First-principles data

DFT-HSE06 run on Ni7Zn (Fm-3m), neutral Zn-on-Ni antisite (next to 10 Ni and 2 Zn), 32-atom cell (remark: doubtful: the cells may be in different spin or electronic states, so their differences needn't come from the stated change) finished: total magnetic moment per cell = 18.48 μ_B, largest single-site spin moment (m_max) = 0.978 μ_B
DFT-r2SCAN run on (010) monoclinic Cs₂SrZn₂S₄ surface (C2/m, No. 12), 6.1 Å film finished: E_vac − E_CBM = 2.24 eV
DFT-PBEsol run on Ge6STe5 (P1), As substituting for Te (site 4 of 5), 1 in 10 finished: ΔE_sub = 0.50 eV
r2SCAN+rVV10 run on orthorhombic CdSnSCl₂ (Cmcm, No. 63), 2D sheet, 1 layer finished: conduction-band effective mass = 0.60 m_e
DFT-r2SCAN run on tetragonal Na₄H₈InBO₈Cl₂ (P4̄m2, No. 115) finished: V/N = 11.5 Å³ per atom
mTASK run on rhombohedral Ba₂NiGe (R3m, No. 160) finished: density of electronic states g(E) within roughly 0.2 eV on either side of the Fermi level = 0.727 states/eV per atom, Fermi velocity averaged over the Fermi surface = 2.894 10⁵ m/s
DFT-PBEsol run on (001) orthorhombic YRuSn₂ surface (Cmcm, No. 63), 11.0 Å film finished: surface formation energy = 1.34 J m⁻²
DFT-HSE06 run on (100) tetragonal MnAg₃S₄ surface (I4̄2m, No. 121), 14.0 Å film finished: work function φ = 6.12 eV
DFT-r2SCAN run on (001) tetragonal NbSn₂ surface (I4/mmm, No. 139), 13.9 Å film finished: surface formation energy = 1.02 J m⁻²
BEEF-vdW run on tetragonal Rh₂In₂Sn (P4/mbm, No. 127), Si substitutional on Sn (Si_Sn), 1 in 6 finished: density of electronic states g(E) within roughly 0.4 eV on either side of the Fermi level = 0.487 states/eV per atom
rMS-RPBEl run on trigonal Si₅C₃ (P3m1, No. 156) finished: density of electronic states g(E) within roughly 0.4 eV on either side of the Fermi level = 0.192 states/eV per atom
PET-OMat-S (machine-learned potential) run on (101) tetragonal Au₂In surface (I4/mcm, No. 140), 9.1 Å film finished: surface formation energy = 0.56 J m⁻²
DFT-PBEsol run on tetragonal YNi₄Sb₂ (P4₂/mnm, No. 136) finished: heat of formation = -0.45 eV per atom
DFT-PBEsol run on tetragonal CaCo₂BP (I4mm, No. 107) finished: frequency of the lowest Γ-point optical mode (negative values denote imaginary frequencies) = 189.2 1/cm
HISS run on Ni2Ga2Al, (11-20) film, about 8 Å thick (on the ordered crystal's own axes), with Sn for the outermost Al finished: density of electronic states g(E) within roughly 0.2 eV on either side of the Fermi level = 0.298 states/eV per atom
DFT-HSE06 run on Fr2Se3 (Cmc21), (110) surface, 19.5 Å film finished: calculated band gap Eg = 1.91 eV
DFT-PBEsol run on tetragonal LiAlSe₂ (I4̄2d, No. 122) finished: calculated band gap Eg = 2.91 eV [experiment: LiAlSe2 (Pna21): band gap 3.6 eV (powder, optical band gap)]
GAM run on monoclinic AlNbO₄ (C2/m, No. 12), Se substitutional on O (Se_O) (site 1 of 4), 1 in 32 finished: calculated widest DOS gap near the Fermi level EF = 2.435 eV, calculated E_gap (HOMO-LUMO) = 2.435 eV
DFT-r2SCAN run on tetragonal Zr₄GaSi (I422, No. 97) finished: V/N = 19.9 Å³ per atom
HSE12 run on tetragonal ordered Sn₀.₈Ge₀.₂Te (I4, No. 79) finished: calculated band gap Eg = 0.78 eV
SG4 run on triclinic Hf₅In₂ (P1̄, No. 2), Pb substitutional on In (Pb_In), 1 in 8 finished: density of electronic states g(E) within roughly 0.4 eV on either side of the Fermi level = 0.897 states/eV per atom
Stillinger-Weber (force field) run on Hg2Zn3Se2STe2 (Cm) finished: vt (polycrystal) = 1.940 km/s, Debye temperature from elastic constants = 217.8 K
HSE12s run on (010) triclinic In₂Al₂AsSb₃ surface (P1, No. 1), 8.8 Å film finished: calculated direct band gap = 1.744 eV
DFT-r2SCAN run on (101) tetragonal Rh₅Pd surface (P4/mmm, No. 123), 10.4 Å film finished: density of electronic states g(E) within roughly 0.2 eV on either side of the Fermi level = 1.501 states/eV per atom
DFT (LDA) run on (110) tetragonal NiAu₂ surface (I4/mmm, No. 139), 10.0 Å film finished: density of electronic states g(E) within roughly 0.2 eV on either side of the Fermi level = 1.316 states/eV per atom
DFT-PBEsol run on triclinic In₃Ga₃P₄Sb₂ (P1, No. 1), neutral Sb interstitial (Sbᵢ), 36-atom cell, from the pure elements finished: energy of formation = 1.57 eV
DFT-PBEsol run on (010) monoclinic W₂Mo₂Co surface (Cm, No. 8), 4.7 Å film finished: work function φ = 4.13 eV
DFT-PBEsol run on hexagonal BaSrNi₂O₆ (P6̄m2, No. 187) finished: calculated band gap Eg = 1.06 eV
r2SCAN+D3(BJ) run on bridgmanite (MgSiO₃) (Pnma, No. 62), S substitutional on O (S_O) (4-fold site), 1 in 24 finished: calculated widest DOS gap near the Fermi level EF = 5.211 eV, calculated E_gap (HOMO-LUMO) = 5.211 eV [experiment: undoped MgSiO3 (enstatite, Pbca): band gap 8.8 eV (300 K, normal-incidence specular reflectance)]
DFT-PBEsol run on LaAuO3 (P21/m) finished: heat of formation = -1.94 eV per atom
DFT-r2SCAN run on (100) orthorhombic Cd₃Hg₂SeTe₄ surface (Imm2, No. 44), 9.1 Å film finished: surface formation energy = 0.22 J m⁻²
DFT-r2SCAN run on VPt₃Zn₂, slab model of the (110) surface, about 8 Å thick ({110} on the underlying tetragonal axes), with Pd for the outermost Pt finished: density of electronic states g(E) within roughly 0.2 eV on either side of the Fermi level = 0.506 states/eV per atom